First-principles data

As measured, LaVO4 (monoclinic monazite, P21/c) has a band gap of 3.5 eV (powder). At the HSE06 level, tetragonal LaVO4 in I41/amd shows a calculated band gap of 4.6 eV. According to HSE06, orthorhombic Cd2PaNpO8 in Cmmm has a calculated band gap of 2.5 eV. According to HSE06, KY(SO4)2 in P-3 has a calculated band gap of 7.6 eV. At the GW (G0W0 from r2SCAN) level, CaCoSi2O6 in C2/c shows a calculated band gap of 4.4 eV. At the HSE06 level, trigonal Tl3CuMn2Cl8 in P-3m1 shows a calculated band gap of 3.6 eV. According to HSE06, orthorhombic BaSr2PbBr8 in Pmmm has a calculated band gap of 4.6 eV. At the HSE06 level, monoclinic Eu3Al2P4 in C2/c shows a calculated band gap of 0.9 eV. According to HSE06, trigonal Rb2LiCrBr6 in P-3m1 has a calculated band gap of 3.0 eV. At the HSE06 level, triclinic C28H30O2S2 in P-1 shows a calculated band gap of 1.4 eV. According to HSE06, tetragonal MgCdGe2P4 in I-4 has a calculated band gap of 2.2 eV. According to HSE06, GaCrAsO6 in P42nm has a calculated band gap of 1.9 eV. At the HSE06 level, tetragonal Pd2VO6 in P4_2/mnm shows a calculated band gap of 1.2 eV. According to HSE06, rhombohedral FePtO2 in R-3m has a calculated band gap of 0.0 eV. According to HSE06, Ni3MnSe4 in P-43m has a calculated band gap of 0.0 eV. At the HSE06 level, orthorhombic CaGeSe2 in Pmn2_1 shows a calculated band gap of 1.4 eV. At the GW (G0W0 from r2SCAN) level, trigonal CaNi2F6 in P-31m shows a calculated band gap of 7.4 eV.